DFT results

NaBiSe2 (Fd-3m, No. 227) by PBE -> unit cell dimension a 12.07 Å, ρ_calc 5.892 g cm⁻³, mean nearest-neighbor separation 2.998 Å, average bond length from Bi to its 6 closest atoms 2.979 Å [measured: NaBiSe2 (NaCl type, disordered cations, Fm-3m): density 6.4 g/cm³ (powder, pycnometer)]
rock-salt YN (001), 12.3 Å thick film by PBE -> mean nearest-neighbor separation 2.371 Å, height difference between the highest and lowest nuclei in the film 9.667 Å, shortest interatomic distance 2.342 Å
Zr3Ge3N8 (R3), neutral Ge vacancy, 28-atom cell, from the pure elements by SevenNet-l3i5 (machine-learned potential) -> E_f 4.24 eV
rhombohedral Al4C3 by B3LYP -> calculated energy gap 2.89 eV [measured: band gap 2.3 eV (single crystal, optical absorption)]
LaSbO4 (010) (Pbcn, No. 60), 12.9 Å thick film by PBEsol -> E_surf 0.98 J/m^2
CsRb3H4 (Pm-3m, No. 221) by PBE0@PBE -> calculated maximum bandgap in the neighbourhood of the Fermi energy 4.099 eV, calculated occupied-unoccupied gap 4.099 eV
HfZrO4 (001) (P21, No. 4), 10.5 Å thick film by LAK -> EA 1.50 eV
hexagonal Na3Sb (P63/mmc), (0001) surface, 9.5 Å film by PBEsol -> VBM depth below vacuum 2.85 eV [measured: Na3Sb (P63/mmc): ionisation energy 3.1 eV (film, effective photoemission threshold of photocathode)]
r-TiAl2 (001), 18.1 Å thick film by r²SCAN (remark: doubtful: it includes the strain energy of another functional's geometry) -> E_surf 1.71 J/m^2
As2Se3 (C2/m, No. 12), 2D slab, 2L by PBE+D3(BJ) -> calculated energy gap 0.77 eV [measured: bulk As2Se3 (amorphous): optical gap 1.75 eV (approximate)]
ZrHf2Nb2N5 (Imm2, No. 44) by PET-MAD-S 1.6 (machine-learned potential) -> average volume per atom 11.5 Å3/atom
Sb4Te5Se (010) (Cm, No. 8), 8.5 Å thick film by LDA -> VBM depth below vacuum 4.98 eV
YTe3 (Cmcm, No. 63), 2D slab, 2L by PBE+D3(BJ) (remark: doubtful) -> cleavage energy 0.67 J/m^2
NbWSe4 (P-6m2, No. 187), neutral W monovacancy, periodic cell with 24 atoms by rVV10 (remark: doubtful) -> DOS near EF (about ±0.4 eV) 0.753 states/eV per atom
R8 Si (R-3), (10-11) surface, 19.8 Å film, hydrogen-capped by PET-OMat-S (machine-learned potential) -> γ (relative to bulk and molecular H2) 0.047 J/m^2
WC-type TaC (P-6m2), (11-20) surface, 6.0 Å film by PBEsol -> E_vac − EF 4.01 eV [measured: TaC (Fm-3m): work function 3.8 eV]
TiNiGe2 (Pmn21, No. 31) by PET-OMat-S (machine-learned potential) -> bulk modulus B 112 GPa
FeCo2Ni2Pd3 (Pm, No. 6) by MACE-MPA-0 (machine-learned potential) -> arithmetic mean of the Voigt and Reuss shear moduli 77.39 GPa, Young's modulus (Voigt–Reuss–Hill average) 202.3 GPa, highest Γ-point phonon frequency of the simulation cell 248.1 cm-1, formation energy referenced to the Pm phases of FeCo2Ni5 and FeCo2Pd5 27.89 meV per atom
wurtzite GaAs (10-10) (P63mc, No. 186), 10.4 Å thick film by HSE06@PBE -> EA 3.63 eV [measured: GaAs (F-43m): electron affinity 4.07 eV (p-type)]
PtSeTe, 2D slab by r²SCAN -> conduction-band effective mass 0.90 m_0
Cs2SnGeCl6 (P4/mmm, No. 123) by HSE06 -> calculated energy gap 0.73 eV
1T-PtSe2 (P-3m1, No. 164), neutral antisite Se on the Pt sublattice, biaxially strained by -1.5% in the (0001) plane, cell of 27 atoms by GFN1-xTB (tight binding) -> DOS near EF (about ±0.4 eV) 0.464 states/eV per atom
rhombohedral Sb (R-3m), (11-20) surface, 19.5 Å film by PBEsol (remark: doubtful) -> DOS near EF (about ±0.2 eV) 0.203 states/eV per atom
Ta2NbC3 (P-6m2, No. 187) by r²SCAN -> unit cell dimension a 3.710 Å, unit-cell edge length c 13.21 Å